Computed values

tetragonal GaPt₄Ni₃ in I4/mmm / LDA (remark: the magnetic order is undecided) / site magnetic moment (max.) 0.49 Bohr magnetons / J_s 0.21 T / magnitude of the spin polarization at the Fermi level 29 % / energy by which FM order is favored over the best competing order 2 meV per magnetic atom
triclinic ordered Rb₁.₇₅K₀.₂₅NaCeF₆ in P1 / r2SCAN+U (remark: the magnetic order is undecided) / site magnetic moment (max.) 0.93 Bohr magnetons / J_s 0.06 T / energy by which FM order is favored over the best competing order 0.0 meV per magnetic atom
Li2Gd2Sb2Se9 in Pbam / r2SCAN+rVV10 (remark: the magnetic order is undecided) / site magnetic moment (max.) 7.00 Bohr magnetons / J_s 0.00 T / energy by which FM order is favored over the best competing order -2 meV per magnetic atom
monoclinic Ga₁₅WSi₈Te₈ in C2 / r2SCAN+rVV10 (remark: the magnetic order is undecided) / site magnetic moment (max.) 0.52 Bohr magnetons / J_s 0.01 T / energy by which FM order is favored over the best competing order -1 meV per magnetic atom
trigonal CoTa₄C₂ in P3̄m1 / r²SCAN / site magnetic moment (max.) 1.87 Bohr magnetons / J_s 0.00 T / magnitude of the spin polarization at the Fermi level 0.00 % / energy by which FM order is favored over the best competing order -13 meV per magnetic atom
NiAu3 in P4/mmm / r²SCAN / site magnetic moment (max.) 0.60 Bohr magnetons / J_s 0.00 T / magnitude of the spin polarization at the Fermi level 0.00 % / energy by which FM order is favored over the best competing order -21 meV per magnetic atom
NdNiO3 in Pnma / r²SCAN (remark: 4f moments left out) / site magnetic moment (max.) 0.97 Bohr magnetons / J_s 0.21 T / magnitude of the spin polarization at the Fermi level 100 % / energy by which FM order is favored over the best competing order 16 meV per magnetic atom [measured: ordered moment 2 μB (perovskite, for Nd, 0.2 K, large-moment Nd site)]
tetragonal TiMnPb₁₈O₂₂ in I4 / HSE06+D3 (remark: the magnetic order is undecided) / site magnetic moment (max.) 2.57 Bohr magnetons / J_s 0.05 T
triclinic TcCd₈Hg₇Te₈S₈ in P1 / r2SCAN+rVV10 / site magnetic moment (max.) 2.91 Bohr magnetons / J_s 0.00 T / magnitude of the spin polarization at the Fermi level 0.00 % / energy by which FM order is favored over the best competing order -10 meV per magnetic atom
calcite-type FeBO₃ in R3̄c / r2SCANh / site magnetic moment (max.) 4.05 Bohr magnetons / J_s 0.00 T / energy by which FM order is favored over the best competing order -118 meV per magnetic atom [measured: ordered moment 4.7 μB (for Fe, 77 K), saturation magnetisation 0.0115 T (300 K)]
tetragonal Fe₂B in I4/mcm / GGA-PBEsol / site magnetic moment (max.) 1.65 Bohr magnetons / J_s 1.47 T / magnitude of the spin polarization at the Fermi level 14 % / energy by which FM order is favored over the best competing order 61 meV per magnetic atom [measured: ordered moment 1.9 μB (tetragonal CuAl2-type, for Fe), saturation magnetisation 1.596 T (tetragonal, 293 K)]
triclinic Yb₂Te₅O₁₃ in P1̄ / r²SCAN (remark: the magnetic order is undecided) / site magnetic moment (max.) 0.94 Bohr magnetons / J_s 0.00 T / energy by which FM order is favored over the best competing order 0.0 meV per magnetic atom
triclinic Cu₂₃Lu₂₄SbO₇₂ in P1̄ / r2SCAN+U (remark: the magnetic order is undecided) / site magnetic moment (max.) 0.60 Bohr magnetons / J_s 0.02 T
orthorhombic CuRb₂F₅ in Pnma / r²SCAN / site magnetic moment (max.) 1.15 Bohr magnetons / J_s 0.00 T / energy by which FM order is favored over the best competing order -92 meV per magnetic atom
tetragonal Mn₂TbGe₂ in I4/mmm / r²SCAN (remark: 4f moments left out) / site magnetic moment (max.) 3.54 Bohr magnetons / J_s 0.00 T / magnitude of the spin polarization at the Fermi level 0.00 % / energy by which FM order is favored over the best competing order -57 meV per magnetic atom [measured: ordered moment 7.8 μB (for Tb)]
CrP in Pnma / r²SCAN / site magnetic moment (max.) 2.32 Bohr magnetons / J_s 0.00 T / magnitude of the spin polarization at the Fermi level 0.00 % / energy by which FM order is favored over the best competing order -70 meV per magnetic atom
monoclinic Sc₅O₂ in C2/c / r2SCAN+rVV10 / site magnetic moment (max.) 0.27 Bohr magnetons / J_s 0.00 T / magnitude of the spin polarization at the Fermi level 0.00 % / energy by which FM order is favored over the best competing order -43 meV per magnetic atom
trirutile Ta₂NiO₆ / r2SCAN+rVV10 / site magnetic moment (max.) 1.65 Bohr magnetons / J_s 0.00 T / energy by which FM order is favored over the best competing order -7 meV per magnetic atom [measured: ordered moment 1.93 μB (tri-rutile, for Ni, 2 K, neutron powder diffraction)]
tetragonal V₄Ba₁₂O₁₉ in P4/m / r²SCAN (remark: the magnetic order is undecided) / site magnetic moment (max.) 0.84 Bohr magnetons / J_s 0.07 T / magnitude of the spin polarization at the Fermi level 100 % / energy by which FM order is favored over the best competing order 5 meV per magnetic atom
tetragonal Ga₂Gd₃ in P4/mbm / r²SCAN (remark: the magnetic order is undecided) / site magnetic moment (max.) 7.46 Bohr magnetons / J_s 0.00 T / magnitude of the spin polarization at the Fermi level 0.00 % / energy by which FM order is favored over the best competing order -1 meV per magnetic atom
tetragonal PdZn₂₃Cd₈Te₃₂ in P4̄2m / r2SCAN+rVV10 / site magnetic moment (max.) 0.61 Bohr magnetons / J_s 0.00 T / energy by which FM order is favored over the best competing order -13 meV per magnetic atom
tetragonal LuBa₂O₄ in I4/mmm / r²SCAN / site magnetic moment (max.) 0.26 Bohr magnetons / J_s 0.10 T / magnitude of the spin polarization at the Fermi level 96 % / energy by which FM order is favored over the best competing order 7 meV per magnetic atom
tetragonal IrCeSiN in P4/nmm / r²SCAN / site magnetic moment (max.) 0.81 Bohr magnetons / J_s 0.00 T / magnitude of the spin polarization at the Fermi level 0.00 % / energy by which FM order is favored over the best competing order -8 meV per magnetic atom
triclinic Co₇Sr₁₆GeTe₈O₄₈ in P1̄ / r2SCAN+U (remark: the magnetic order is undecided) / site magnetic moment (max.) 2.62 Bohr magnetons / J_s 0.03 T / energy by which FM order is favored over the best competing order -12 meV per magnetic atom
triclinic FeSi₁₅C₈N₃₂ in P1 / r2SCAN0 (remark: the magnetic order is undecided) / site magnetic moment (max.) 3.74 Bohr magnetons / J_s 0.06 T
NaBi2FeO6 in P21 / r2SCAN+U / site magnetic moment (max.) 3.89 Bohr magnetons / J_s 0.00 T / energy by which FM order is favored over the best competing order -42 meV per magnetic atom
orthorhombic Ru₂GdSi in Cmcm / r²SCAN (remark: the magnetic order is undecided) / site magnetic moment (max.) 7.07 Bohr magnetons / J_s 0.00 T / magnitude of the spin polarization at the Fermi level 0.00 % / energy by which FM order is favored over the best competing order -3 meV per magnetic atom
Sc4RhIn3 in P4/mmm / revTPSS (remark: the magnetic order is undecided) / site magnetic moment (max.) 0.26 Bohr magnetons / J_s 0.00 T / magnitude of the spin polarization at the Fermi level 0.00 % / energy by which FM order is favored over the best competing order -2 meV per magnetic atom
orthorhombic NbCaO₃ / HSE06 / site magnetic moment (max.) 0.42 Bohr magnetons / J_s 0.00 T
rhombohedral Co₁₃Fe₄Nd₂ in R3m / r²SCAN (remark: 4f moments left out) / site magnetic moment (max.) 3.00 Bohr magnetons / J_s 1.50 T / magnitude of the spin polarization at the Fermi level 64 % / energy by which FM order is favored over the best competing order 83 meV per magnetic atom
hexagonal CuSc₄S₂ in P6₃/mmc / r²SCAN (remark: the magnetic order is undecided) / site magnetic moment (max.) 0.26 Bohr magnetons / J_s 0.00 T / magnitude of the spin polarization at the Fermi level 0.00 % / energy by which FM order is favored over the best competing order -2 meV per magnetic atom
Mg16Hf7TaO32 in C2/m / r²SCAN (remark: the magnetic order is undecided) / site magnetic moment (max.) 0.35 Bohr magnetons / J_s 0.02 T / energy by which FM order is favored over the best competing order 0.0 meV per magnetic atom